r2SCAN run on U3SiN [Pm-3m] finished: average volume per atom = 19.8 Å³ per atom
r²SCAN+U run on CrTiO₃ [P1̄] finished: average volume per atom = 10.2 Å³ per atom
r²SCAN+U run on Pr₄Mn₃GeO₁₂ [P1̄] finished: average volume per atom = 12.2 Å³ per atom
r²SCANh run on zinc tungsten oxide (ZnWO₄) [P2/c] finished: average volume per atom = 10.9 Å³ per atom [observed: volume = 11.07 Å³/atom (293 K, diffraction)]
r2SCAN run on NbBeC [P6̄m2] finished: average volume per atom = 9.4 Å³ per atom
PBE run on Cu₂ZnB₂S₅ [C222₁] finished: average volume per atom = 15.4 Å³ per atom
HSE06 run on Na₂PtS₂ [Cmc2₁] finished: average volume per atom = 20.2 Å³ per atom
r2SCAN run on trigonal chromic sulfide finished: average volume per atom = 17.3 Å³ per atom
r²SCAN+D4 run on C₂H₂N₃Cl [P2₁] finished: average volume per atom = 13.2 Å³ per atom
r2SCAN run on delta′-dititanium nitride [I4₁/amd] finished: average volume per atom = 12.6 Å³ per atom [observed: volume = 12.58 Å³/atom (diffraction)]
r²SCAN+rVV10 run on TaCBr [R3̄m], spin polarization neglected finished: average volume per atom = 17.9 Å³ per atom
HSEsol run on SrBe₂P₂ [I4/mmm] finished: average volume per atom = 16.4 Å³ per atom